First-principles data

Calculations on the Zr₆In₂N(211) surface (Fm-3m, #225) with DFT (r2SCAN) yield a work function of 3.70 eV.
With perturbation theory (r2SCAN), we obtain for Tl4CaTe3 (I4/mcm) (temperature: 300, bands: hse06, carriers: holes, doping: 19) an electronic permittivity, as AMSET was given it of 15.1.
With Boltzmann equation in r2SCAN, with Ni's mass set to 75, we obtain for CeNiPb (F-43m, #216) (temperature: 300, mass of: Ni, mass: 75.0) a mean lattice thermal conductivity at 300 K by the Boltzmann equation in r2SCAN, with one element's mass changed of 7.22 W/(m K), a lattice thermal conductivity in its best direction at 300 K by the Boltzmann equation in r2SCAN, with one element's mass changed of 7.22 W/(m K), a lattice thermal conductivity in its worst direction at 300 K by the Boltzmann equation in r2SCAN, with one element's mass changed of 7.22 W/(m K), a ratio of the best direction's lattice thermal conductivity to the worst's at 300 K by the Boltzmann equation in r2SCAN, with one element's mass changed of 1.00, a mean lattice thermal conductivity with one isotope of each element at 300 K by the Boltzmann equation in r2SCAN, with one element's mass changed of 7.29 W/(m K) and a mean width of the phonons, as a share of their frequency, at 300 K by the Boltzmann equation in r2SCAN, with one element's mass changed of 0.87 %.
With DFT (r2SCAN), we obtain for AgPb₂Cu₂(AsO₄)₃ (I4₁/a, #88) (remark: the magnetic order is undecided) a largest atomic moment of 0.70 μB, a magnetisation of 0.09 T and a lead of parallel spins over the best other order of 1 meV per magnetic atom.
Calculations on SnGeS₂ (P2₁/m, #11) (temperature: 600, bands: hse06, carriers: electrons, doping: 19) with strained cells' stresses (r2SCAN+rVV10) yield a longitudinal modulus, as AMSET was given it of 60 GPa.
With DFT (r2SCAN), we obtain for VTc6Ge (P-6m2) (remark: the magnetic order is undecided) a net magnetic moment of 0.05 μB/atom.
Calculations on beryllium imide (P4/nmm, #129) with r2SCAN+rVV10 yield a shear modulus of 48 GPa and a Young's modulus of 112 GPa.
In experiments on BPO4 (I-4), the electronic permittivity is 2.7 (tetragonal I-4, single crystal, in the basal plane, 300 K, FTIR reflectivity). Calculations on cristobalite-type boron phosphate (I-4, #82) with DFT (r2SCAN) yield an electronic permittivity by r2SCAN of 2.56.